DFT results

monoclinic gallium(III) selenide was studied in r2SCANh, where its computed energy band gap equals 2.20 eV. When it is measured, the band gap is 1.96 eV (β, 300 K, indirect, electroabsorption). Within HSE06, lanthanum(III) molybdate in C2/c, monoclinic is found to have a computed energy band gap of 5.26 eV. In the lab, it shows a band gap of 3.6 eV (crystalline La2Mo3O12 with isolated MoO4 tetrahedra, powder, diffuse reflectance). Within HSE06, Y11PdF36 in P1 is found to have a computed energy band gap of 3.23 eV. La₂SnAs in Cmcm, orthorhombic was studied in r²SCAN, where its computed energy band gap equals 0.00 eV. Within HSE06, CuIn₈(PF₆)₇F₆ in P1, triclinic is found to have a computed energy band gap of 3.75 eV. Within HSE06, Zn2TeS in P3m1 is found to have a computed energy band gap of 1.24 eV. Experiment gives ZnS0.5Te0.5 (alloy) a band gap of 2.36 eV. RhSn₇W₈O₃₂ in C2, monoclinic was studied in HSE06, where its computed energy band gap equals 1.63 eV. Within HSE06, Sr3Ga3Ge2NbO14 in P321 is found to have a computed energy band gap of 5.15 eV.